DFT results

AlRb<sub>2</sub>BO<sub>4</sub> [F-43m, cubic] was studied in DFT (r2SCAN), where its bulk modulus K equals 131 GPa. Na2AgSb [Cmcm] (temperature: 300) was studied in r2SCAN+rVV10, where its LTC in the direction of easiest heat flow at 300 K from the phonon Boltzmann equation at the r2SCAN level equals 1.87 W m-1 K-1, its isotopically pure average lattice thermal conductivity at 300 K (r2SCAN, BTE) equals 1.40 W m-1 K-1, its four-phonon contribution to the total scattering rate of heat-carrying phonons at 300 K (BTE, r2SCAN) equals 13.3 %, its thermal-conductivity-weighted median phonon mean free path at 300 K from r2SCAN BTE calculations equals 19.6 nm, its r2SCAN phonon thermal conductivity in the a direction at 300 K from Boltzmann transport theory equals 1.13 W m-1 K-1 and its b-axis lattice thermal conductivity at 300 K from the Boltzmann transport equation with r2SCAN equals 1.20 W m-1 K-1. Within hybrid DFT (HSE06), WMg<sub>3</sub>N<sub>4</sub> [Pmn2<sub>1</sub>, orthorhombic] is found to have a ΔH<sub>f</sub> of -0.9 eV per atom. Al<sub>6</sub>MgNaTe<sub>10</sub> [P1, triclinic] was studied in r2SCAN+rVV10, where its bulk modulus K equals 22 GPa. Experimentally, AlGaO3 (alloy, R-3c) has a band gap of 6.45 eV (film, XPS energy-loss onset). Within hybrid DFT (HSE06), AlGaO<sub>3</sub> [P2/c, monoclinic] is found to have a calculated minimum direct band gap of 6.10 eV, a theoretical density of 5.31 g/cm3 and a formation energy with respect to competing phases of 26 meV per atom. Ti<sub>9</sub>PtO<sub>20</sub> [I-4, tetragonal] was studied in DFT (r2SCAN), where its modulus of rigidity (G) equals 62 GPa and its Young's modulus equals 169 GPa. TaHf<sub>9</sub>TlO<sub>21</sub> [P-1, triclinic] was studied in DFT (r2SCAN), where its modulus of rigidity (G) equals 71 GPa and its Young's modulus equals 180 GPa. Within hybrid DFT (HSE06), NaBaHfSbO6 [F-43m] is found to have a volume per atom of 13 Å³ per atom. Within spin-polarised G0W0 from r2SCAN (with r2SCAN+U's spin-orbit coupling added), MnFe2S4 [I-4] (start: r²SCAN) is found to have a r2SCAN+G0W0 band gap with SOC of 1.51 eV, an energy separation between spin-up and spin-down conduction band minima from single-shot GW on r2SCAN with SOC of 0.15 eV and an energy of the lowest unoccupied d level above the conduction band minimum (G0W0 on r2SCAN, with SOC) of 0.00 eV. Nd<sub>18</sub>K<sub>2</sub>Te<sub>21</sub> [C2/m, monoclinic] was studied in r2SCAN+rVV10, where its modulus of rigidity (G) equals 18 GPa and its Young's modulus equals 48 GPa. Within DFT (r2SCAN), the ScSbO<sub>3</sub> (0001) surface [R-3, rhombohedral] is found to have a surface energy γ of 0.0 J/m2. ZnCa<sub>4</sub>Si<sub>3</sub> [Imm2, orthorhombic] was studied in DFT (r2SCAN), where its bulk modulus K equals 51 GPa. the PdHf<sub>2</sub>N (112) surface [P4/nmm, tetragonal] was studied in DFT (r2SCAN), where its surface energy γ equals 1.9 J/m2. Within hybrid DFT (HSE06), Be<sub>2</sub>CdMg<sub>2</sub>Te<sub>5</sub> [P2<sub>1</sub>, monoclinic] is found to have a calculated minimum direct band gap of 3.17 eV and a calculated band gap in the presence of spin-orbit coupling of 2.83 eV. TiGe<sub>2</sub>F<sub>8</sub> [P2<sub>1</sub>/c, monoclinic] was studied in hybrid DFT (HSE06), where its calculated energy band gap equals 4.3 eV. Within hybrid DFT (HSE06), Hf2Sn4Ta2O13 [P1] is found to have a calculated energy band gap of 2.2 eV.